When a sheet of InCl is calculated with HSE06@PBE, the ionization potential is 5.8 eV.
When WMo3S4Se4 (space group No. 8) (+4.5% strain along [001], no Poisson relaxation) is calculated with GFN1-xTB (tight binding), the hole effective mass mh* harmonically averaged over directions is 2.007 m₀.
We ran PBE on NaLaTi2O6 (space group No. 123) and found that its bulk modulus B0 is 177 GPa.
We ran MACE-MPA-0 (machine-learned potential) on IrCo2 (space group P3m1) and found that its Hill shear modulus is 129.1 GPa, its VRH Young's modulus is 332.6 GPa, its ν (Hill average) is 0.288, its polycrystalline longitudinal elastic wave velocity vl is 5.599 km s⁻¹, its transverse elastic wave velocity in the polycrystal is 3.054 km s⁻¹ and its Debye temperature from elastic constants is 438.1 K.
When CuLi2F3 (space group I4/mmm) is calculated with PBE, the atomic volume is 10 Å^3/atom.
We ran r²SCAN on Al3Ir (space group No. 194) (remark: without LO-TO splitting) and found that its highest Γ-point phonon frequency is 421 1/cm.
When rock-salt YP (space group Fm-3m) is calculated with PBE, the N(E) within ~0.2 eV of EF is 0.107 states/eV per atom, the ħω_p (directional average) is 2.227 eV and the direction-averaged resistivity scaling figure of merit (ρ0λ) is 65.44 10⁻¹⁶ Ω m².
We ran PET-OMAD-S (machine-learned potential) on zinc-blende CdTe (space group F-43m) (+0.5% uniaxial strain along [001]) (remark: without LO-TO splitting) and found that its highest Γ-point phonon frequency is 144 1/cm. In experiments on unstrained CdTe (F-43m), the highest zone-centre phonon is 141 cm⁻¹ (Raman scattering).
When 6H-ZnS (space group No. 186) (under uniaxial strain of -3% in the [0001] direction) is calculated with PBE, the calculated VBM–CBM gap is 2.0 eV. When unstrained ZnS (6H, P63mc) is measured, the band gap is 3.84 eV.
We ran PET-OMat-S (machine-learned potential) on Ga2NP (space group No. 156) and found that its atomic volume is 16 Å^3/atom.
When BeHgZn2S4 (space group No. 156) is calculated with PBE, the calculated VBM–CBM gap is 1.1 eV.
We ran PBE+D3(BJ) on BaSe2 (space group I4/mmm) and found that its lowest optical-branch frequency at the BZ center (negative for an imaginary mode) is 46.83 1/cm.
When K3Cu3As2 (space group No. 166) ((0001) in-plane biaxial strain of -3%) is calculated with PBE, the atomic volume is 24 Å^3/atom.
When LiBiV4O12 (space group No. 2) is calculated with r²SCAN, the ΔHf is -2.4 eV/atom.
We ran non-SCC DFTB (tight binding) on alpha-cristobalite SiO2 (space group No. 92) and found that its energy per atom referenced to the Fddd structure is -12.63 meV per atom.
When 2H-GaAs is calculated with PBE0@PBE, the calculated VBM–CBM gap is 1.9 eV. Experimentally, GaAs (zincblende, F-43m) has a band gap of 1.42 eV (300 K, spectroscopic ellipsometry).
When TiFe (space group Pm-3m) is calculated with PBE, the N(E) within ~0.2 eV of EF is 0.289 states/eV per atom and the average electron speed at the Fermi level is 4.574 10⁵ m/s.
When HgBr (space group I4/mmm) is calculated with rev-vdW-DF2 (remark: without LO-TO splitting), the highest Γ-point phonon frequency is 199 1/cm. Experimentally, it has a highest zone-centre phonon of 220 cm⁻¹ (Raman and infrared spectroscopy).
We ran PBE on LuInGaAlO6 (space group No. 8) (under uniaxial strain of +1.2% in the [010] direction) and found that its me* is 0.29 m₀.
When SnSi2C3 (space group No. 156) is calculated with PBE, the elastic modulus C13 is 59.42 GPa, the elastic modulus C33 is 431.6 GPa and the elastic modulus C44 is 110.4 GPa.
We ran MACE-MPA-0+D3(BJ) (machine-learned potential) on ordered Sn0.5Si0.5O2 (space group No. 82) (at the lattice parameters of GeSiO4) and found that its elastic modulus C44 is 7.97 GPa, its ν (Hill average) is 0.394, its polycrystalline longitudinal elastic wave velocity vl is 2.878 km s⁻¹, its transverse elastic wave velocity in the polycrystal is 1.202 km s⁻¹ and its Debye temperature from elastic constants is 162.7 K.
When HfSnO4 (space group Cmmm) (+1.6% biaxial strain in the (001) plane) is calculated with PBEsol, the strain energy per atom is 6.227 meV per atom and the ⟨σ∥⟩ (tension positive) is 5.271 GPa.
We ran r²SCAN on 2H-WSSe (space group No. 186) and found that its calculated lowest direct band-gap energy E_dir is 1.847 eV. Experimentally, WSSe (alloy, P63/mmc) has an optical gap of 1.77 eV (1 layer, micro-photoluminescence peak).
When ordered PbS0.5Se0.5 (space group No. 166) is calculated with LDA, the lowest optical-branch frequency at the BZ center (negative for an imaginary mode) is 33.24 1/cm.